When Zr2HfSiO8 (space group I-42m) (at 15 GPa) is calculated with MACE-MPA-0 (machine-learned potential), the cell volume per atom is 10.4 A^3/atom.
We ran GFN1-xTB (tight binding) on SnGe3Si6 (space group Imm2) (-1.5% (100) biaxial strain) and found that its cell volume per atom is 23.1 A^3/atom.
When GeSi3C3Sn (space group Cm) is calculated with r2SCAN+SOC, the cell volume per atom is 13.8 A^3/atom.
We ran PBEsol on Sn4Au3CuSb4 (space group P-43m) and found that its cell volume per atom is 24.7 A^3/atom.
When C2GeSi5 (space group P3m1) is calculated with HSE06, the cell volume per atom is 14.9 A^3/atom.
When Si3GeS8 (space group I-42m) is calculated with rVV10, the cell volume per atom is 21.6 A^3/atom.
We ran LDA on Ga2STe2 (space group I41md) and found that its cell volume per atom is 32.7 A^3/atom.
We ran r2SCAN+rVV10 on In4PbGe3Te4 (space group Cm) and found that its cell volume per atom is 32.7 A^3/atom.
We ran GFN1-xTB (tight binding) on GeSi3 (space group P-6m2) (-3% (0001) biaxial strain) and found that its cell volume per atom is 21.6 A^3/atom.
When Ga2In2S5Se (space group C2) ([100] axis strained uniaxially by -1.5%) is calculated with PBEsol, the cell volume per atom is 20.4 A^3/atom.
When VZnGe (space group P4/nmm) is calculated with HSE06, the cell volume per atom is 14.9 A^3/atom.
We ran optB88-vdW on HfZr3CN3 (space group P3m1) and found that its cell volume per atom is 12.4 A^3/atom.
When Ga2Y4N (space group I4/mmm) is calculated with vdW-DF2, the cell volume per atom is 24.6 A^3/atom.
When Sn2Ba3O7 (space group Cmmm) is calculated with r2SCAN+rVV10, the cell volume per atom is 15.4 A^3/atom.
When Al2GaP2As (space group P3m1) is calculated with GFN1-xTB (tight binding), the cell volume per atom is 21.9 A^3/atom.
When ZnN6 (space group P21/c) is calculated with PET-MAD-S 1.6+D3(BJ) (machine-learned potential), the cell volume per atom is 13.6 A^3/atom.
We ran rev-vdW-DF2 on Si4Ge3Sn (space group R3m) and found that its cell volume per atom is 23.4 A^3/atom.
When ZnAt2 (space group P-3m1) is calculated with r2SCAN+D3(BJ), the cell volume per atom is 34.9 A^3/atom.
We ran PBEsol on GaIn3N4 (space group P-4m2) and found that its cell volume per atom is 14.4 A^3/atom.
Experiment gives unstrained Ta3Sn (Pm-3n) a volume of 18.36 Å³/atom (diffraction). When Ta3Sn (space group Pm-3n) (-3.6% biaxial strain in the (001) plane) is calculated with r2SCAN+SOC, the cell volume per atom is 17.7 A^3/atom.
We ran PBEsol on Mn3BeO6 (space group R3) and found that its cell volume per atom is 9.0 A^3/atom.
When SnTiHfBa3O9 (space group P3m1) is calculated with BLYP, the cell volume per atom is 14.8 A^3/atom.
We ran LDA on PdKCsGe2 (space group P-6m2) and found that its cell volume per atom is 38.6 A^3/atom.
When Cu2Y2Zn2As3P (space group Cm) (+2% (001) biaxial strain) is calculated with PET-OMAD-S (machine-learned potential), the cell volume per atom is 18.8 A^3/atom.